DFT results

Calculations on CdZnH$_2$O$_2$F$_2$ in Pm, #6 with r2SCAN+D3(BJ)-ATM yield a formation energy of -1.75 eV/atom.

Calculations on ZnMgLi$_2$K$_2$Te$_4$ in Cm, #8 with GGA-PBEsol yield a formation energy of -0.90 eV/atom.

With HSE, we obtain for SrTeF6 in C2/m a formation energy of -2.80 eV/atom.

Measurements on V2PbO6 (Pnma) find a formation enthalpy of -1842 kJ/mol (room-temperature solution calorimetry). With vdW-DF2, we obtain for V$_2$PbO$_6$ in C222, #21 (remark: doubtful: it includes the strain energy of another functional's geometry) a formation energy of -2.42 eV/atom.

With LDA, we obtain for BiAgOSe in P4/nmm, #129 a formation energy of -0.80 eV/atom.

Calculations on Ba4P2IBr in P2/m with PBEsol+SOC yield a formation energy of -1.59 eV/atom.

Calculations on Pt$_2$YSc in Amm2, #38 with SCAN+rVV10 (remark: doubtful: it includes the strain energy of another functional's geometry) yield a formation energy of -1.41 eV/atom.

With HSE, we obtain for Ru$_2$MoTi$_3$ in Cmmm, #65 (remark: doubtful: it includes the strain energy of another functional's geometry) a formation energy of -0.66 eV/atom.

With HSE, we obtain for Au5Al in P4/mmm (remark: doubtful: it relaxed to a cell whose proportions differ from the given one's by over 8%) a formation energy of -0.14 eV/atom.

Calculations on NiHf$_4$Si in I422, #97 with HSE (remark: doubtful: it includes the strain energy of another functional's geometry) yield a formation energy of -0.49 eV/atom.

Calculations on CdTaTi$_2$ in Fm$\bar{3}$m, #225 with MS-B86bl yield a formation energy of 0.10 eV/atom.

Calculations on Lu$_2$SiO$_5$ in C2/c, #15 with WC (remark: doubtful: it includes the strain energy of another functional's geometry) yield a formation energy of -3.30 eV/atom.

With LDA, we obtain for Ge$_2$HfN$_4$ in R3m, #160 (remark: doubtful: it includes the strain energy of another functional's geometry) a formation energy of -0.87 eV/atom.

With r²SCAN, we obtain for SnCdCs$_2$I$_6$ in Fm$\bar{3}$m, #225 a formation energy of -1.23 eV/atom.

Calculations on Ga$_8$P$_3$As$_4$Sb in Pm, #6 with LAK (remark: doubtful: it includes the strain energy of another functional's geometry) yield a formation energy of -0.45 eV/atom.

With PET-OMat-S (machine-learned potential), we obtain for Ti2TaRh in P4/mmm a formation energy of -0.42 eV/atom.

Calculations on AgBiSeS in P3m1, #156 with HSE yield a formation energy of -0.30 eV/atom.

With RPA@r2SCAN, we obtain for SbAlF6 in R-3 a formation energy of -2.99 eV/atom.

With SOGGA, we obtain for RuHfZr in I4mm, #107 a formation energy of -0.43 eV/atom.

Calculations on AlMoTaTi in F$\bar{4}$3m, #216 with SOGGA yield a formation energy of -0.21 eV/atom.

Calculations on Pt3Rh in P63/mmc with HSE (remark: doubtful: it includes the strain energy of another functional's geometry) yield a formation energy of 0.07 eV/atom.

With r2SCAN+rVV10, we obtain for ScNi4Cu in F-43m a formation energy of -0.27 eV/atom.

Calculations on Zn$_2$Pd$_2$MgBa in P$\bar{3}$m1, #164 with rSCAN (remark: doubtful: it includes the strain energy of another functional's geometry) yield a formation energy of -0.53 eV/atom.

With HSE, we obtain for Co$_2$LaMgP$_2$ in P$\bar{3}$m1, #164 a formation energy of -0.64 eV/atom.